| Compound | Symmetry | Case | experiment | Functional | Remark | Result |
|---|---|---|---|---|---|---|
| rhombohedral TiScO₃ | R3c, #161 | - | - | PBE | - | theoretical electronic band gap 0.00 eV |
| Fe3PdPt3Ni5 | Pmmm | - | - | WC | - | density of states within about 0.4 eV of the Fermi energy 0.944 states/eV per atom; spin polarization around the Fermi energy -49.25 %; largest on-site spin moment 3.037 μ_B |
| SnGe2O6 | C222 | - | - | PBEsol | - | length of lattice vector a 5.493 Å; unit-cell edge length b 9.794 Å; c 6.126 Å; crystallographic density Dx 3.628 g cm⁻³; mean nearest-neighbour distance 1.759 Å |
| ordered WSe₀.₅Te₁.₅ | - | free-standing 2D crystal, in-plane strain: -0.75%, biaxial | - | PBEsol | - | strain energy per atom 2.016 meV atom⁻¹; average in-plane stress (tensile positive) -1.118 N/m |
| hexagonal Ge₃Hf₃N₈ | P6̄, #174 | - | - | LDA | doubtful: it includes the strain energy of another functional's geometry | formation enthalpy -0.97 eV/atom |
| trigonal ZnSiN₂ | P3m1, #156 | (0001) biaxial strain, ε = +3.6% | - | LDA | - | theoretical electronic band gap 0.49 eV |
| trigonal ordered Ga₀.₅In₀.₅P | P3m1, #156 | - | - | LDA | - | lowest Γ-point phonon frequency excluding acoustic modes (imaginary reported as negative) 45.64 cm^-1 |
| rhombohedral ordered Mg₀.₅Cd₀.₅Sn₀.₅Ge₀.₅O₃ | R3, #146 | +1% axial strain in the [11̄00] direction | - | RPBE | - | hole conductivity effective mass (directional harmonic mean) 2.028 mₑ |
| WVN2 | Imm2 | - | - | PET-OMat-S (machine-learned potential) | - | formation enthalpy -0.82 eV/atom |
| rhombohedral ordered Mg₀.₄Zn₀.₆O | R3m, #160 | - | - | PBEsol+D3 | without LO-TO splitting | ω_max(Γ) 651 cm^-1 |
| trigonal TaZrN₂ | P3m1, #156 | 6 GPa | - | r2SCAN | - | density of states within about 0.2 eV of the Fermi energy 0.684 states/eV per atom; mean carrier speed at the Fermi energy 2.981 10⁵ m/s |
| tetragonal Al₂PN | P4̄m2, #115 | 2 GPa | - | PET-MAD-S 1.6 (machine-learned potential) | - | atomic volume 14.6 Å^3/atom |
| HfZrN2 | P3m1 | - | - | PET-OMat-S (machine-learned potential) | - | C44 114.2 GPa; Poisson's ratio from the Hill-averaged bulk and shear moduli 0.251; vL (polycrystal) 6.404 km/s; polycrystalline transverse sound velocity 3.692 km/s; Debye characteristic temperature from elastic data 534.0 K |
| monoclinic Cd₂ZnS₃ | C2, #5 | (001) biaxial strain, ε = -1% | - | HSE06@PBE | - | theoretical electronic band gap 2.37 eV |
| orthorhombic ZnInAlO₄ | Imma, #74 | -4.5% axial strain in the [010] direction | - | GLLB-SC | doubtful | hole conductivity effective mass (directional harmonic mean) 2.220 mₑ |
| tetragonal ScPb₂SbO₆ | P4/mmm, #123 | 6 GPa | - | PBE | - | atomic volume 13.3 Å^3/atom |
| cubic CsW₂N₆ | Fd3̄m, #227 | 2.5 GPa | - | PET-MAD-S 1.6 (machine-learned potential) | - | atomic volume 17.2 Å^3/atom |
| tetragonal Ru₂Co₅Ni | P4/mmm, #123 | - | - | r2SCAN | doubtful: it includes the strain energy of another functional's geometry | formation enthalpy 0.16 eV/atom |
| orthorhombic HfMoSi | Pnma, #62 | applied [010]–[001] shear of +2.25% | - | PBEsol | - | mean nearest-neighbour distance 2.553 Å; d_min(Hf–first shell) 2.704 Å; d_max from Hf to its first coordination shell 3.085 Å |
| Sr3CdF8 | Pm-3m | - | - | PBE | without LO-TO splitting | ω_max(Γ) 349 cm^-1 |
| Mn3Si | Fm-3m | - | band gap = 0 eV (a metal, no gap) | PBE | doubtful | theoretical electronic band gap 0.00 eV |
| BaSc2HfO6 | P4/mmm | - | - | PBE | - | atomic volume 13.1 Å^3/atom |
| hexagonal Ge₂Sb₂Te₅ | P3̄m1, #164 | +1% axial strain in the [11̄00] direction | unstrained Ge2Sb2Te5 (hexagonal, P-3m1): a = 4.225, c = 17.239 Å; unstrained Ge2Sb2Te5 (trigonal, P-3m1): density = 6.441 g/cm³ (X-ray density) | rev-vdW-DF2 | - | length of lattice vector a 4.306 Å; c 17.06 Å; crystallographic density Dx 6.259 g cm⁻³; mean nearest-neighbour distance 3.004 Å; d_min(Te–first shell) 2.989 Å; d_max from Te to its first coordination shell 3.198 Å |
| orthorhombic PbZrO₃ | Amm2, #38 | (001) biaxial strain, ε = -3% | - | GLLB-SC | - | hole conductivity effective mass (directional harmonic mean) 0.700 mₑ |